Simulation summary

Cs$_2$AgBiCl$_6$ double perovskite
functional: vdW-DF3-opt2
E$_{form}$: -1.5 eV atom⁻¹

C16 Zr2Ni in I4/mcm
functional: vdW-DF-cx
elastic stiffness constant C$_{33}$: 173 GPa
elastic stiffness constant C$_{44}$: 27.8 GPa
elastic stiffness constant C$_{66}$: 9.8 GPa
expt.: C33 = 147 GPa (CuAl2 (C16) type), C44 = 24 GPa (CuAl2 (C16) type), C66 = 9.66 GPa (single crystal, 293 K)

TbMnO3 in Pnma
functional: B3LYP
static relative permittivity: 19
expt.: static permittivity = 15.91 (single crystal, along a, 5 K, infrared reflectivity)

calcite CaCO3 in R-3c
functional: r2SCAN+rVV10
elastic stiffness constant C$_{33}$: 91.3 GPa
elastic stiffness constant C$_{44}$: 37.3 GPa
elastic stiffness constant C$_{66}$: 47.7 GPa
expt.: C33 = 84 GPa (calcite), C44 = 34.1 GPa (calcite, single crystal), C66 = 43.3 GPa (calcite, single crystal)